rhombohedral graphite (carbon) [R-3m, No. 166] (initial structure: C2/m) was studied in r2SCAN+rVV10, where its volume equals 8.7 A^3/atom. In the lab, it shows a volume of 8.74 Å³/atom (diffraction).
Within r2SCAN, AlBSb2 [R3m, No. 160] is found to have a volume of 23.8 A^3/atom.
Within SevenNet-0 (machine-learned potential), sodium monosulfide (Na2S) [P63/mmc, No. 194] is found to have a volume of 20.7 A^3/atom. In experiments on Na2S (Fm-3m), the volume is 23.39 Å³/atom (diffraction).
ZnSnO2 [P4mm] was studied in LDA+U (remark: doubtful), where its me* equals 0.34 m_0.
TaBi2SbO10 [P4mm] (at 1.5 GPa) was studied in PET-OMat-S (machine-learned potential), where its volume equals 20.8 A^3/atom.
Within rVV10, TiPdS4 [P2/m, No. 10] is found to have a volume of 19.4 A^3/atom.
Within LDA, TaWMo [Fmm2, No. 42] ((001) in-plane biaxial strain of -0.8%) is found to have a largest W–ligand distance in the first coordination shell of 2.771 Å and a lattice strain perpendicular to the (001) planes of 0.775 %.
Ba2Mn2CoF10 [C2/m, No. 12] was studied in PBE+U, where its maximum spin magnetic moment on a single atom equals 4.670 Bohr magnetons.